tetragonal Ag₅Cu₃ (space group P4/mmm, no. 123), ε_[110] = +1.5%, uniaxial
functional: r2SCAN
a: 2.893 angstrom
c lattice constant: 14.49 angstrom
theoretical density: 9.996 g/cm^3
mean nearest-neighbour (NN) spacing: 2.671 angstrom
shortest Ag–neighbor distance in the first coordination shell: 2.676 angstrom
maximum first-shell Ag–neighbour separation r_max: 3.110 angstrom

tetragonal HfInTi₂ (space group P4/mmm, no. 123)
functional: PET-MAD-S 1.6 (machine-learned potential)
remark: without LO-TO splitting
maximum zone-center phonon frequency (no LO-TO splitting): 258 cm⁻¹

In4GaAlNP5 (space group Cm)
functional: PBEsol
maximum phonon frequency at Γ (simulation cell): 478.3 cm⁻¹

orthorhombic Mo₃Ta₂W (space group Cmmm, no. 65)
functional: HSE06
N(E) within ~0.4 eV of EF: 0.427 states/eV per atom
maximum phonon frequency at Γ (simulation cell): 253.5 cm⁻¹
enthalpy of mixing ΔH_mix from the Cmmm end members Ta₅W and Mo₅W: -163.5 meV per atom

Bi2O2Te (space group I4/mmm), +1% uniaxial strain along [001]
functional: PBEsol
remark: without LO-TO splitting
maximum zone-center phonon frequency (no LO-TO splitting): 395 cm⁻¹

triclinic AgBaO₄ (space group P-1, no. 2)
functional: HSE06
average volume per atom: 16 Å^3/atom

CaLa2GeO (space group P4/mmm)
functional: WC
N(E) within ~0.2 eV of EF: 0.809 states/eV per atom

orthorhombic OPb
functional: LDA
lowest Γ-point phonon frequency excluding acoustic modes (imaginary reported as negative): 58.62 cm⁻¹

rhombohedral Cd₃S₃Se₂Zn₂ (space group R3m, no. 160)
functional: r2SCAN
direction-averaged hole mass mh (harmonic mean): 0.388 m_e

tetragonal AsB₂P (space group P-4m2, no. 115), at a pressure of 8 GPa
functional: r2SCAN
static dielectric constant κ: 9

orthorhombic Ag₂AsS₃ (space group Imm2, no. 44), (100) plane strained biaxially by -4.5%, remaining dimensions unchanged
functional: HSE06
remark: doubtful: it relaxed to a cell whose proportions differ from the given one's by over 8%
lowest Γ-point phonon frequency excluding acoustic modes (imaginary reported as negative): 37.17 cm⁻¹

α′-Ga₂S₃ (space group Cc, no. 9), (001) plane strained biaxially by +2.4%, remaining dimensions unchanged
functional: PBEsol
remark: without LO-TO splitting
maximum zone-center phonon frequency (no LO-TO splitting): 389 cm⁻¹
observed: unstrained Ga2S3 (Cc): highest zone-centre phonon = 407 cm⁻¹ (powder, Raman scattering)